compound & space group & system & method & remark & result & lab value \\
\hline
Sr2ZrHfO6 & Amm2 & under an applied pressure of 6 GPa & HSE06@PBE & - & calculated minimum direct band gap 5.740 eV & - \\
Ca6BiPbN2 & Fm-3m & - & r²SCAN+SOC & - & enthalpy of formation -1.07 eV per atom & - \\
InAl2PAs2 & Imm2 & - & PBE+D4 & - & hole eff. mass (directional harmonic avg.) 0.193 m_e & - \\
rock salt AlAs & Fm-3m & - & PBEsol & without LO-TO splitting & ω_max(Γ) 195 cm^-1 & AlAs (zinc blende, F-43m): highest zone-centre phonon 363 cm⁻¹ (Raman) \\
SnSSe & P3m1 & - & GW (G0W0@PBE) & - & calculated E_gap 1.09 eV & SnSSe (alloy, P-3m1): band gap 1.59 eV (nanostructure, diffuse reflectance) \\
Mg3P2 & P-3m1 & - & PBE & - & K_0 60 GPa & - \\
CdSiSeTe2 & - & sheet, uniaxial strain of -0.5% in the sheet plane, transverse to the shortest primitive vector & PBEsol & doubtful & work function 4.74 eV & - \\
IrPt4Al7 & P2/m & under an applied pressure of 16 GPa & PBE & - & volume 15.8 Å^3/atom & - \\